SnLi [#199]
functional: r²SCAN
V/N: 20.9 Å³/atom
lab value: SnLi (P2/m): volume 20.53 Å³/atom (diffraction)

scheelite yttrium lithium fluoride
functional: r²SCAN
off-diagonal share of the lattice thermal conductivity at room temperature from r2SCAN Boltzmann transport: 9 %
κ_ph anisotropy ratio (max/min, 300 K, r2SCAN-BTE): 1.32
minimum over directions of the lattice thermal conductivity κ_l at room temperature from r2SCAN Boltzmann transport: 5.15 W m⁻¹ K⁻¹
mean fractional phonon linewidth at room temperature from r²SCAN Boltzmann transport calculations: 2.1 %
lattice thermal conductivity along the most conductive direction at room temperature (BTE, r2SCAN): 6.77 W m⁻¹ K⁻¹
κ_L (avg., isotopically pure, 300 K, r2SCAN-BTE): 5.70 W m⁻¹ K⁻¹

PtRhFe2 [#139]
functional: r²SCAN
V/N: 13.5 Å³/atom

NH4In2I3 [Cmm2]
functional: rev-vdW-DF2
total magnetic moment per atom: 0.00 μB/atom

AgInTe2 [P-4m2]
functional: HSE
calculated minimum direct band gap: 0.68 eV
mass per unit volume: 5.81 g/cc
ΔE vs. competing phases: 11 meV/atom
lab value: AgInTe2 (I-42d): smallest direct gap 1.12 eV (300 K, absorption); AgInTe2 (chalcopyrite, I-42d): density 6.12 g/cm³ (X-ray)

V2In4O7 [#164]
functional: r2SCAN+rVV10
calculated bandgap energy: 0.44 eV

SnAg2Tl2Te4 [#21]
functional: r2SCAN+rVV10
total magnetic moment per atom: 0.00 μB/atom

TcMo3 [#225]
functional: GGA-PBEsol
ω_ln: 18.0 meV
λ_L (clean limit): 38 nm
clean-limit coherence length: 14 nm
relative spread of the superconducting gap Δ_k across the Fermi surface: 30 %
λ × mean-squared phonon energy: 498 meV²

Pb2Pd5Se6 [R-3m]
functional: r²SCAN
total magnetic moment per atom: 0.00 μB/atom

TlSr [#221]
functional: r2SCAN, from the optical spectrum
plasma frequency of the Drude term: 5.77 eV

PtBiS [#74]
functional: r²SCAN
V/N: 22.2 Å³/atom

stannous oxide [#14]
functional: r2SCAN+rVV10
mass per unit volume: 5.83 g/cc
ΔE vs. competing phases: 55 meV/atom
cohesive energy E_c: 4.52 eV atom⁻¹
lab value: SnO (P4/nmm): cohesive energy 4.338 eV per atom (enthalpy of atomisation at 298.15 K); SnO (tetragonal, PbO (red) type, P4/nmm): density 6.25 g/cm³

V2ReSi6 [C222]
functional: r²SCAN
highest Γ-point phonon frequency without LO–TO splitting: 452 cm^-1
lowest optical phonon frequency: 176 cm^-1
root-mean-square vibrational frequency: 316 cm^-1

SiB4S4 [#82]
functional: r2SCAN+rVV10
mass per unit volume: 2.79 g/cc
cohesive energy E_c: 5.03 eV atom⁻¹

beta-gallium(II) selenide [#194]
functional: DD-r2SCANH with spin-orbit coupling
calculated bandgap energy: 2.25 eV
lab value: band gap 2.0 eV

RuMg2Ge [#216]
functional: r²SCAN
total magnetic moment per atom: 0.00 μB/atom

silver antimony sulfide [#227]
functional: HSE
calculated minimum direct band gap: 1.76 eV
lab value: AgSbS2 (miargyrite, monoclinic, Cc): band gap 1.72 eV (powder, diffuse reflectance spectroscopy)

Ti2NiTe4 [#12]
functional: r2SCAN+rVV10
ΔE_f: -0.66 eV atom⁻¹

PaNiGa2 [Cmcm]
functional: r²SCAN
largest atomic magnetic moment: 0.41 μB
magnetization: 0.13 T
absolute value of the spin polarization at E_F: 57 %
FM stabilisation energy against the most favourable competing order: 4 meV per magnetic atom

HfMgLiH5 [#156]
functional: r²SCAN
ΔE_f: -0.38 eV atom⁻¹

Hg2MoO4·H2O [#1]
functional: r²SCAN
mass per unit volume: 5.59 g/cc
ΔE vs. competing phases: 59 meV/atom
cohesive energy E_c: 3.76 eV atom⁻¹

Ta2Ti2O [#12]
functional: r²SCAN
V/N: 14.6 Å³/atom

TaMoTe2 [P-6]
functional: r2SCAN+rVV10
V/N: 27.7 Å³/atom

SnLa3 [#221]
functional: r2SCAN+rVV10
principal EFG component V_zz at La: 14.55 10²¹ V/m²
position of the highest-frequency ¹³⁹La NQR line: 15.53 MHz